Calculated properties

## Al2Pb2Sb2Te3 (R-3m)
r²SCAN+rVV10 results
volume: 33.3 Å³/atom

## F2Hf2N (P-3m1)
r²SCAN+rVV10 results
volume: 12.4 Å³/atom

## Hf2Ir2PtZn (P-3m1)
r2SCAN results
volume: 16.5 Å³/atom

## AsFeMn (Pnma)
r2SCAN results
volume: 14.5 Å³/atom
lab value: AsFeMn (P4/nmm): volume 14.00 Å³/atom (diffraction)

## CaIr4Zr (F-43m)
PBE results
volume: 17.5 Å³/atom

## Co3OF5 (Cm)
r2SCAN results
volume: 10.8 Å³/atom

## BBeTi (Pnma)
PBE results
volume: 9.7 Å³/atom

## O6SnTi2 (P42/mnm)
r2SCAN results
volume: 11.0 Å³/atom

## Br4F2HfZr (P2/m)
r²SCAN+rVV10 results
volume: 25.0 Å³/atom

## BaF6Pb2 (I4/mmm)
PBE0 results
volume: 18.3 Å³/atom

## UIrO6 (R-3)
r2SCAN results
volume: 14.4 Å³/atom

## Ga2IrRh (Fm-3m)
r2SCAN results
volume: 13.7 Å³/atom

## Br2Co5S4 (P-4m2)
r²SCAN+rVV10 results
volume: 20.1 Å³/atom

## Bi2MnSc (P-6m2)
r2SCAN results
volume: 25.9 Å³/atom

## AlF6KLiRb (F-43m)
PBE results
volume: 13.4 Å³/atom

## Ba2GaGeZn2 (P-6m2)
r2SCAN results
volume: 28.2 Å³/atom